DFT results

We ran r2SCAN on monoclinic K2NaAlH5 (space group C2) and found that its volume is 14.8 Å³ per atom. When monoclinic lanthanum metaborate (space group P2_1) is calculated with r2SCAN, the volume is 9.0 Å³ per atom. When LaB3O6 (C2/c) is measured, the volume is 10.53 Å³/atom (diffraction). When CaCeMoO6 (space group P-1) (no spin) is calculated with r2SCAN+U, the volume is 13.0 Å³ per atom. When tetragonal BaCu2As2 (space group I4/mmm) is calculated with r2SCAN, the volume is 20.8 Å³ per atom. When K2BrCl (space group R3m) is calculated with HSEsol, the volume is 32.8 Å³ per atom. We ran r2SCAN+D3 on monoclinic Sb3O6TeCl (space group Cm) and found that its volume is 22.5 Å³ per atom. When hexagonal disodium oxide (space group P-62m) is calculated with r2SCAN, the volume is 12.7 Å³ per atom. In experiments on Na2O (Fm-3m), the volume is 14.25 Å³/atom (diffraction). We ran HSE06 on orthorhombic RbSnClF2 (space group Cmc2_1) and found that its volume is 28.7 Å³ per atom. When orthorhombic MgWRu8 (space group Amm2) is calculated with r2SCAN, the volume is 14.0 Å³ per atom. When monoclinic Fe2Ge2O7 (space group C2/m) is calculated with HSE06, the volume is 11.6 Å³ per atom. When orthorhombic triuranium octaoxide (space group Ama2) is calculated with r2SCAN+U, the volume is 15.3 Å³ per atom. As measured, U3O8 (C222) has a volume of 15.08 Å³/atom (diffraction). We ran r2SCAN+rVV10 on RbAuSe (space group Pmma) and found that its volume is 31.1 Å³ per atom. Measurements on RbAuSe (Cmcm) find a volume of 31.76 Å³/atom (diffraction).